Within r2SCAN0, scheelite-type CaMoO4 (space group I41/a) (no spin) is found to have an average volume per atom of 13 Å³/atom. In experiments on CaMoO4 (I41/a), the volume is 12.99 Å³/atom (298 K, diffraction).

TbBi (space group Fm-3m) was studied in r2SCAN+rVV10, where its average volume per atom equals 31 Å³/atom. Measurements on it find a volume of 30.96 Å³/atom (diffraction).

PbFCl-type GdOCl was studied in r2SCAN, where its average volume per atom equals 17 Å³/atom.

triclinic Ca4Co3C5 (space group P-1, triclinic) was studied in r2SCAN, where its average volume per atom equals 16 Å³/atom.

Within r2SCAN, LiYGe (space group P-62m) is found to have an average volume per atom of 20 Å³/atom.

rhombohedral Bi4Se3S3 (space group R3m, rhombohedral) was studied in HSE06+D3, where its average volume per atom equals 26 Å³/atom.

tetragonal Hf4IrTl (space group P4/mmm, tetragonal) was studied in vdW-DF-cx, where its average volume per atom equals 20 Å³/atom.

tetragonal Sc4Zn (space group I4/mmm, tetragonal) was studied in r2SCAN, where its average volume per atom equals 23 Å³/atom.

Within r2SCAN+U, orthorhombic CrTiO3(OH) (space group Pmc2_1, orthorhombic) is found to have an average volume per atom of 10 Å³/atom.

orthorhombic Ga2VO4 (space group Imma, orthorhombic) was studied in r2SCAN+U, where its average volume per atom equals 10 Å³/atom.

Within HSE06+D3, orthorhombic BaZnCl4 (space group Pnna, orthorhombic) is found to have an average volume per atom of 28 Å³/atom. In the lab, BaZnCl4 (Pbcn) shows a volume of 28.37 Å³/atom (diffraction).

Within r2SCAN+rVV10, AgBF4 (space group Pnma) is found to have an average volume per atom of 11 Å³/atom. In experiments on AgBF4 (Pnma), the volume is 12.09 Å³/atom (diffraction).

tetragonal AgCuHgSiS4 (space group I-4, tetragonal) was studied in r2SCAN+rVV10, where its average volume per atom equals 20 Å³/atom.

Within r2SCAN+rVV10, trigonal KCdZn2(BO3)2F (space group P-31c, trigonal) is found to have an average volume per atom of 13 Å³/atom. When KCdZn2(BO3)2F (P-31c) is measured, the volume is 12.81 Å³/atom (295 K, diffraction).

Mn5Si3-type Y5Si3 was studied in r2SCAN, where its average volume per atom equals 25 Å³/atom.

cubic Nb2Ru6B (space group Fm-3m, cubic) was studied in r2SCAN, where its average volume per atom equals 14 Å³/atom.